First-principles data

According to DFT (r2SCAN), 4H-ZnS (P63mc) has a theoretical band gap of 2.74 eV. Experimentally, ZnS (P63mc) has a band gap of 3.85 eV (4H).
According to PET-OMAD-S (machine-learned potential), NbAu$_2$Ag (P4/mmm) has a compression modulus of 149 GPa.
At the DFT (PBEsol) level, Cs$_2$LiAgThO$_4$ (Cm) (remark: doubtful) shows a hole effective mass m$_h$* harmonically averaged over directions of 2.133 m0.
At the r²SCAN0 level, MgCoMn$_3$O$_8$ (P6$_3$mc) (remark: not the ground state; doubtful: the k-points may have missed a band edge, or a crossing of bands) shows a theoretical band gap of 3.78 eV.
According to MS-PBEl, Be5NbO6 (C2/m) (remark: doubtful: a missing or small moment may come from starting with too little spin, or none) has a density of states N(E) averaged over approximately E$_F$ ± 0.4 eV of 0.300 states/eV per atom.
At the hybrid DFT (HSE06) level, SbInS3 (R3c) shows a theoretical band gap of 1.78 eV.
According to hybrid DFT (HSE06), NbVAu$_8$ (Cmmm) has a theoretical band gap of 0.00 eV.
At the DFT (PBEsol) level, Fe2CrCSn (P4/mmm) (+1.5% uniaxial strain along [001]) shows a density of states N(E) averaged over approximately E$_F$ ± 0.2 eV of 0.934 states/eV per atom, a spin polarization near the Fermi level of -13.13 %, a max. atomic spin moment m$_s$ of 1.091 μ_B, a strain-induced change in total energy of 3.209 meV/atom and a stress along the uniaxial loading direction (positive for tension) of 5.952 GPa.
At the DFT (PBEsol) level, TiNb$_2$Ru$_5$Al$_2$ (P4/mmm) shows an elastic stiffness constant C$_{33}$ of 404.9 GPa, an elastic stiffness constant C$_{44}$ of 95.64 GPa, a Poisson's ratio (Voigt–Reuss–Hill average) of 0.296, a longitudinal wave speed c$_L$ in a polycrystal of 6.442 km/s, a S-wave velocity of the polycrystalline material of 3.470 km/s and an elastic-constant Debye temperature T$_D$ of 474.9 K.
At the DFT (r2SCAN) level, Ga$_5$Sn (Cmmm) shows a density of states N(E) averaged over approximately E$_F$ ± 0.2 eV of 0.415 states/eV per atom.
According to vdW-DF-cx, PtCo$_2$Pd (P4mm) (with the lattice vectors of FeCo$_2$Pd) has a density of states N(E) averaged over approximately E$_F$ ± 0.2 eV of 0.985 states/eV per atom, an avg. Fermi velocity v$_F$ of 3.707 10⁵ m/s, a spin polarization near the Fermi level of -36.70 % and a max. atomic spin moment m$_s$ of 1.713 μ_B.
At the DFT-LDA level, Nb2W (I4/mmm) shows a density of states N(E) averaged over approximately E$_F$ ± 0.2 eV of 0.900 states/eV per atom and an avg. Fermi velocity v$_F$ of 5.621 10⁵ m/s.
At the DFT-LDA level, Ga$_2$Sc$_2$AlN$_5$ (R3m) (pressure: 9 GPa) shows a theoretical band gap of 0.61 eV.
At the RS-DDH level, BeO (P4$_2$/mnm) shows a theoretical minimum vertical band gap of 10.61 eV. In experiments on BeO (wurtzite, P63mc), the band gap is 10.5 eV (approximate value).
At the PBEsol+DMFT level, Ti$_2$Mn$_2$AlGa$_3$ (I4mm) shows a maximum dynamically screened moment of a d shell in the paramagnetic state of 2.551 μ_B and a largest instantaneous d-shell magnetic moment of 2.964 μ_B.
At the DFT (PBEsol) level, Fe$_2$Mn$_3$Ni (C2/m) (remark: not the ground state; doubtful; without LO-TO splitting) shows a highest Γ-point phonon frequency of 291 cm^-1.
At the DFT (PBEsol) level, Ag$_3$Zn (Pm-3m) shows a density of states N(E) averaged over approximately E$_F$ ± 0.2 eV of 0.267 states/eV per atom, an avg. Fermi velocity v$_F$ of 11.74 10⁵ m/s, a ħω_p (directional average) of 8.352 eV and a product of resistivity and electron mean free path, averaged over directions of 8.892 10⁻¹⁶ Ω m².
At the DFT-LDA level, FeIrRh$_3$ (Cm) (remark: not the ground state; doubtful: it includes the strain energy of another functional's geometry) shows an E$_{mix}$ (ref. FeIr$_4$ and FeRh$_4$, both I4/m) of -13.55 meV/atom.
According to SevenNet-l3i5 (machine-learned potential), BaCuGa (P-6m2) (remark: doubtful: it relaxed to a cell whose proportions differ from the given one's by over 8%) has a lowest q = 0 optical phonon frequency ν$_{opt}$ (minus sign if imaginary) of 71.07 cm^-1.
At the vdW-DF3-opt2 level, Sc$_3$PtO (Pm-3m) shows a compression modulus of 137 GPa.
At the DD-r²SCANH level, WAlO$_4$ (C2/m) (-1% biaxial strain parallel to (001)) shows a theoretical band gap of 2.87 eV.
According to hybrid DFT (HSE06), LuRuSn (P4/nmm) (on the lattice of LaRuSn) has a density of states N(E) averaged over approximately E$_F$ ± 0.2 eV of 0.595 states/eV per atom.
According to WC, Zr8AgAuGa2 (P422) has a density of states N(E) averaged over approximately E$_F$ ± 0.4 eV of 1.205 states/eV per atom.
According to PBEsol on HSE06 bands+SOC, Sc$_2$InGaN$_4$ (Amm2) (-2.4% [100] uniaxial strain) has an orientation-averaged electron mobility at 300 K of 667.8 cm²/(V s), an electron mobility μ$_e$ in the loading direction at T = 300 K of 627.9 cm²/(V s), a mean electron mobility transverse to the applied stress at 300 K of 687.7 cm²/(V s), a one-third of the trace of the hole mobility tensor at 300 K of 57.02 cm²/(V s), a hole mobility parallel to the applied stress at 300 K of 86.54 cm²/(V s) and a mean transverse hole mobility μ$_h$ (⊥ loading axis, T = 300 K) of 42.26 cm²/(V s).
At the DFT (PBEsol) level, Mn$_2$Pd$_3$Cu (P4/mmm) shows an enthalpy of formation of -0.18 eV/atom.
According to rev-vdW-DF2, 3R-MoS$_2$ (R3m) (+1.5% [11-20] uniaxial strain) has a lowest q = 0 optical phonon frequency ν$_{opt}$ (minus sign if imaginary) of 278.6 cm^-1.
At the DFT (PBEsol) level, CoCu$_5$ (Cmmm) shows a density of states N(E) averaged over approximately E$_F$ ± 0.2 eV of 0.846 states/eV per atom, a spin polarization near the Fermi level of -63.33 %, an isotropic shear modulus μ (Hill approximation) of 63.34 GPa, an E$_{Hill}$ of 169.5 GPa, a max. atomic spin moment m$_s$ of 1.272 μ_B and a Poisson's ratio (Voigt–Reuss–Hill average) of 0.338.
According to PET-OMat-S (machine-learned potential), Mo$_2$RhPt (Pmmm) has a compression modulus of 259 GPa.
According to rev-vdW-DF2, Sr$_2$PbS$_4$ (P2$_1$/m) has a hole effective mass m$_h$* harmonically averaged over directions of 0.555 m0.
At the BEEF-vdW level, VMn$_2$ (I4/mmm) shows an elastic-constant Debye temperature T$_D$ of 572.6 K.
According to EAM (force field), alpha-Ti (P63/mmc) (+2.4% biaxial strain in the (10-10) plane) has a volume of 18.1 Å3/atom. Measurements on unstrained Ti (P63/mmc) find a volume of 17.64 Å³/atom (diffraction).
At the r²SCAN+D4 level, InGa$_3$As$_2$Sb$_2$ (Amm2) (pressure: 8 GPa) shows a theoretical minimum vertical band gap of 0.201 eV.